{"compound": "hexagonal NbSe2", "space_group": "P6_3/mmc", "system": "2D form, 3 layers", "method": "PBE+D3(BJ)", "vacuum work function [eV]": 5.55, "measured": "NbSe2 (P63/mmc): work function 5.9 eV"}
{"compound": "tetragonal ordered Sc0.5Al0.5N (001) surface", "space_group": "I4_1/amd", "system": "8.4 Å film", "method": "rev-vdW-DF2", "ionization potential (IP) [eV]": 4.02}
{"compound": "orthorhombic ordered PtSn0.5Si0.5 (100) surface", "space_group": "Pmn2_1", "system": "7.2 Å film", "method": "PET-MAD-S 1.6 (machine-learned potential)", "surface energy [J/m2]": 1.32}
{"compound": "trigonal ordered In0.5Ga0.5N", "space_group": "P3m1", "method": "r²SCAN", "a-axis lattice constant [Å]": 3.365, "c-axis lattice parameter [Å]": 5.510}
{"compound": "GeSiO4", "space_group": "C2221", "system": "(110) surface, 5.0 Å film", "method": "PBE0@PBE", "ionization potential (IP) [eV]": 10.15}
{"compound": "orthorhombic InGa2N3", "space_group": "Cmc2_1", "method": "PET-OMat-S (machine-learned potential)", "atomic volume [Å^3/atom]": 13.0}
{"compound": "orthorhombic SnScSbS4", "space_group": "F222", "method": "PET-MAD-S 1.6 (machine-learned potential)", "atomic volume [Å^3/atom]": 23.4}
{"compound": "SnBiSbTe4", "space_group": "R3m", "system": "sheet, 2 layers", "method": "rev-vdW-DF2", "remark": "doubtful", "ionization potential (IP) [eV]": 5.04}